Q: What does HISS+SOC give for the lithium strontium arsenide LiSrAs (space group P4/nmm, tetragonal) (remark: doubtful)?
A: The hole mass (harmonic mean over directions) is 0.333 m_e.

Q: What does r²SCAN give for the barium silver phosphide BaAgP (space group P63/mmc, hexagonal)?
A: The lowest optical phonon at the zone centre (negative if imaginary) is 69.14 cm⁻¹, the mean lattice thermal conductivity at 300 K is 3.830 W/(m K), the lattice thermal conductivity across the c axis at 300 K is 3.771 W/(m K), the lattice thermal conductivity along the c axis at 300 K is 3.947 W/(m K) and the mean lattice thermal conductivity at 300 K with a single isotope of each element is 3.868 W/(m K).

Q: What does HSE give for Si3P4 (space group P63/m, hexagonal)?
A: The computed smallest direct gap is 0.563 eV.

Task: estimate the r2SCAN+rVV10 result for B4P3N (space group Imm2, orthorhombic).
Answer: longest distance from B to its first shell of neighbours 1.823 Å

Task: estimate the r2SCAN+D3(BJ) result for TaOBr2I (space group C2/m, monoclinic).
Answer: hole mass (harmonic mean over directions) 1.374 m_e and highest zone-centre vibration of the computed cell 413.4 cm⁻¹

Task: estimate the PET-OMat-S+D3(BJ) (machine-learned potential) result for the sodium lanthanum telluride NaLaTe2 (space group R-3m, rhombohedral).
Answer: lowest optical phonon at the zone centre (negative if imaginary) 91.28 cm⁻¹

Task: estimate the r²SCAN result for Hg3ZnMg2Se3Te3 (space group Cm, monoclinic).
Answer: energy of formation -0.6 eV/atom

Task: estimate the HSE result for La4AgAl (space group P4/mmm).
Answer: computed band gap 0.0 eV

Task: estimate the HSE result for the potassium osmium fluoride KOsF6 (space group R-3, rhombohedral) (remark: without LO-TO splitting).
Answer: top optical phonon 697 cm-1

Task: estimate the SCAN0 result for YSeO3F (space group P21/m, monoclinic) (+1.5% strain applied along the [100] axis).
Answer: computed band gap 6.4 eV

Task: estimate the PET-OMAD-S (machine-learned potential) result for the vanadium silicide VSi2 (space group Cmcm, orthorhombic) (remark: doubtful: it relaxed to a cell whose proportions differ from the given one's by over 8%).
Answer: volume 13 Å³/atom
In the lab, VSi2 (P6422) shows a volume of 12.82 Å³/atom (diffraction).

Q: What does MACE-MPA-0 (machine-learned potential) give for MoP (space group P-6m2) (+2.25% shear strain between [11-20] and [1-100])?
A: The lowest optical phonon at the zone centre (negative if imaginary) is 197.8 cm⁻¹.

Q: What does AM05 give for InMgTlI2Br4 (space group C2, monoclinic) (remark: doubtful: it includes the strain energy of another functional's geometry)?
A: The energy of formation is -1.0 eV/atom.

Task: estimate the B3LYP result for KCoO2 (space group P4/nmm) (+2% biaxial strain in the (001) plane, other dimensions held) (remark: not the ground state).
Answer: net moment 1.0 μB/atom

Q: What does WC give for ilmenite-type SnZnO3 (+3.6% strain applied along the [0001] axis)?
A: The energy relative to the unstrained cell is 7.416 meV/atom and the uniaxial stress, positive in tension is 5.750 GPa.

Task: estimate the r²SCAN result for half-Heusler SnCoNb.
Answer: energy of formation -0.3 eV/atom

Task: estimate the TASK result for Cs2HSeI (space group P21/m) (remark: doubtful).
Answer: mean electron mass 1.01 m_e

Q: What does HSE give for CsCl-type MgAu (+0.75% (001) biaxial strain) (remark: doubtful: the k-mesh, or the interpolation on it, may be too coarse)?
A: The volume is 18 Å³/atom.
In the lab, unstrained MgAu (Pm-3m) shows a volume of 17.48 Å³/atom (diffraction).

Task: estimate the GGA-PBEsol result for intermetallic TiNbTa4 (space group F-43m, cubic).
Answer: volume 18 Å³/atom

Task: estimate the HSE06+D3(BJ) result for HfSe2BrCl (space group P1, triclinic) (remark: doubtful).
Answer: mean electron mass 1.34 m_e

Task: estimate the MACE-MPA-0+D3(BJ) (machine-learned potential) result for the indium gallium antimonide InGa5Sb6 (space group P3m1, trigonal) (remark: without LO-TO splitting).
Answer: top optical phonon 208 cm-1

Q: What does GGA-PBEsol give for TiW2SiC4 (space group P3m1, trigonal)?
A: The bulk modulus is 219 GPa.

Task: estimate the HISS result for delafossite CoPdO2 (+1.5% strain applied along the [1-100] axis).
Answer: lowest optical phonon at the zone centre (negative if imaginary) 176.2 cm⁻¹

Q: What does HSE give for AgZn2InSe4 (space group I-42m) (-4.5% biaxial strain in the (001) plane)?
A: The computed band gap is 1.4 eV.

Task: estimate the HSE result for the strontium palladium gold silicide SrPdAuSi2 (space group I-4m2, tetragonal) (-2.4% strain applied along the [110] axis).
Answer: lowest optical phonon at the zone centre (negative if imaginary) 60.22 cm⁻¹

Task: estimate the HSE result for the barium vanadium nickel phosphide BaVNiP2 (space group I-4m2, tetragonal) (under biaxial strain of +1.6% in the (110) plane, other dimensions fixed).
Answer: computed band gap 0.0 eV

Q: What does HSE give for Cu5S4Te (space group R3m, rhombohedral)?
A: The computed band gap is 0.0 eV.

Q: What does GGA-PBEsol give for BiAlS3 (space group P21/m)?
A: The volume is 23 Å³/atom.

Q: What does optB88-vdW give for D022 Al3Nb (space group I4/mmm, tetragonal) (under biaxial strain of -2.4% in the (110) plane, other dimensions fixed) (remark: without LO-TO splitting)?
A: The top optical phonon is 375 cm-1.

Q: What does GGA-PBEsol give for TlAgGeBr6 (space group P312, trigonal) (remark: doubtful: the gap is so narrow that the bands may be inverted)?
A: The mean electron mass is 0.90 m_e.

Task: estimate the vdW-DF3-opt2 result for the vanadium iron aluminum silicide VFe4AlSi2 (space group R-3m, rhombohedral) (-2.25% (10-10) biaxial strain).
Answer: volume 10 Å³/atom

Task: estimate the SevenNet-0 (machine-learned potential) result for Mg6Zn2N (space group P4/mmm).
Answer: lowest optical phonon at the zone centre (negative if imaginary) 71.74 cm⁻¹